Calculated properties

| compound | space group | system | theory | remark | calculated band gap [eV] | experiment |
|---|---|---|---|---|---|---|
| orthorhombic Ti$_{2}$N$_{2}$O | Cmc2$_{1}$, no. 36 | - | PBE+U | doubtful: the cells may differ in a second way, such as a distortion that only some of them made, so their differences needn't come from the stated change | 2.31 | - |
| orthorhombic CdHgZnTe$_{3}$ | Imm2, no. 44 | (010) surface, d$_{slab}$ = 9.0 Å | HSE06@PBE | - | 1.79 | - |
| TiGeO4 | Cmmm | - | GGA-PBEsol | - | 1.01 | - |
| monoclinic Hf$_{2}$MoWO$_{10}$ | Cm, no. 8 | - | r²SCAN | doubtful | 1.04 | - |
| rhombohedral CdSnTe$_{3}$ | R3m, no. 160 | (11$\bar{2}$0) surface, d$_{slab}$ = 8.9 Å | r²SCAN | - | 0.96 | - |
| CuPt-ordered In$_{0.5}$Al$_{0.5}$P | R3m, no. 160 | - | GW (G0W0@PBE) | - | 2.00 | In0.5Al0.5P (alloy, F-43m): smallest direct gap 2.61 eV (film, 6e+17 carriers per cm³, p-type cladding layer in laser structure, photoreflectance) |
| tetragonal Na$_{2}$LaLuO$_{4}$ | I$\bar{4}$m2, no. 119 | - | HSE | - | 5.03 | - |
| orthorhombic Ag$_{2}$Bi$_{2}$TeSCl$_{4}$ | Amm2, no. 38 | - | PBEsol0 | - | 2.89 | - |
| zinc-blende GaAs | F-43m | - | TASK | - | 1.23 | band gap 1.43 eV (sphalerite, at Γ) |
| cubic KBH$_{4}$ | F$\bar{4}$3m, no. 216 | (110) surface, d$_{slab}$ = 11.9 Å | r²SCAN | - | 6.04 | - |
| MnNi$_{3}$ | - | (111)-oriented film, ≈8 Å thick, Ni → Co substitution at the outermost Ni sites | WC | - | 0.00 | - |
| HgZnSnS4 | I-4 | - | HSE | - | 2.34 | - |
| monoclinic CoAl | C2/m, no. 12 | (001) surface, d$_{slab}$ = 15.5 Å | r²SCAN | - | 0.00 | bulk CoAl (Pm-3m): band gap 0 eV (metallic, no gap) |
| monoclinic HfSnS$_{4}$ | P2/m, no. 10 | free-standing 2D crystal, 2-layer-thick film | DFT-LDA | doubtful: the gap is so narrow that the bands may be crossed or inverted | 0.14 | - |
| WTe2 | R3m | sheet, 4 layers | rVV10 | - | 0.83 | WTe2 (1T', 6-layer polytype): band gap 0.06 eV (quantum spin Hall monolayer on bilayer graphene/6H-SiC, scanning tunneling spectroscopy) |
| Sn$_{2}$Ge$_{2}$TeSe$_{7}$ | - | free-standing 2D crystal | HSE | - | 0.51 | - |
| trirutile ZnSb$_{2}$O$_{6}$ | - | - | rev-vdW-DF2 | - | 0.67 | band gap 3.31 eV (single crystal, 295 K, UV-vis absorption edge) |
| ZrTiO4 | I41/amd | - | HSE03 | - | 4.72 | ZrTiO4 (alloy, Pbcn): band gap 3.65 eV (diffuse reflectance at room temperature) |
| orthorhombic Mn$_{2}$Co$_{2}$Al$_{3}$In | Fmmm, no. 69 | - | GGA-PBEsol | - | 0.00 | - |
| tetragonal ordered ScAs$_{0.5}$P$_{0.5}$ | P4/mmm, no. 123 | - | GGA-PBEsol | - | 0.00 | - |
| 4H-SnS2 | P63mc | sheet, 4 layers | DFT-LDA | - | 1.17 | bulk SnS2 (4-layer polytype, P63mc): band gap 2.22 eV (optical absorption) |
| ZrPtSe$_{4}$ | - | free-standing 2D crystal | HSE | - | 0.63 | - |
| rutile HfO2 | P42/mnm | (001) surface, 4.8 Å film | GGA-PBEsol | - | 2.57 | bulk HfO2 (phase not stated): band gap 5.8 eV (approximate) |
| PbSnSSe | R3m | (11-20) surface, 6.4 Å film | HSE | - | 0.85 | - |